[DFT (PBE)] beta-Ga2O3, (100) slab, 6.1 Å film: computed smallest direct gap = 2.090 eV [measured: bulk Ga2O3 (β, C2/m): smallest direct gap 4.9 eV (ARPES)]
[PBE+D3(BJ)] ZnGa2S4 (R-3m), sheet, 2 layers: cleavage energy = 0.30 J/m²
[PBE+D3(BJ)] HfPtS4 (P2/m, No. 10), two-dimensional structure, 3 layers (remark: doubtful: the cells may differ in a second way, such as a distortion that only some of them made, so their differences needn't come from the stated change): hole mass (harmonic mean over directions) = 0.765 m_e
[DFT (PBE)] rutile MgF2 (P42/mnm, No. 136), (100) slab, 4.7 Å film: electron affinity = 3.07 eV
[DFT-LDA] LiAuSn2 (P-3m1, No. 164) (remark: doubtful: it includes the strain energy of another functional's geometry): energy of formation = -0.35 eV per atom
[DFT (r2SCAN)] TiNbO4 (Cmmm, No. 65): density of states within about 0.2 eV of the Fermi level = 0.585 states/eV per atom
[r2SCAN+rVV10] VW3Si8 (Immm, No. 71), (010) slab, 11.8 Å film (remark: doubtful: it includes the strain energy of another functional's geometry): surface energy = 2.84 J/m²
[DFT-LDA] Sb4SeTe5 (P1), neutral Sb vacancy (site 3 of 4), 30-atom cell, from the pure elements (remark: doubtful: it includes the strain energy of another functional's geometry): defect formation energy = 1.53 eV
[rVV10] WMoSe4 (Pmma), sheet, 2 layers: ionization potential = 5.19 eV
[DFT (PBEsol)] Co2Ni2Cu (R-3m, No. 166): lattice constant a = 2.453 Å, lattice constant c = 30.43 Å, density = 9.388 g/cm³, mean distance to the nearest neighbour = 2.433 Å, shortest distance between two atoms = 2.428 Å
[DFT (PBE)] Zr (Cmcm, No. 63): volume = 23.4 Å³ per atom [measured: Zr (Im-3m): volume 23.72 Å³/atom (diffraction)]
[DFT (PBEsol)] Cd3S2Se (Imm2, No. 44), (010) slab, 12.6 Å film: surface energy = 0.43 J/m²
[DFT (PBE)] HfTiSi4 (F222, No. 22), tungsten replacing hafnium (W_Hf), 1 in 6: lattice constant a = 4.901 Å, lattice constant b = 8.423 Å, lattice constant c = 8.715 Å, mean distance from the doped site to its 10 nearest neighbours = 2.697 Å, change in volume per atom = -1.690 %
[DFT (PBE)] W4TaMo3 (Pm, No. 6): energy of formation = 0.08 eV per atom
[PBEsol+D3(BJ)] Bi3Sb3Se8S, sheet: electron affinity = 5.11 eV
[DFT-LDA] GaAl4P4As (R3m, No. 160), (11-20) slab, 7.8 Å film: ionization potential = 5.76 eV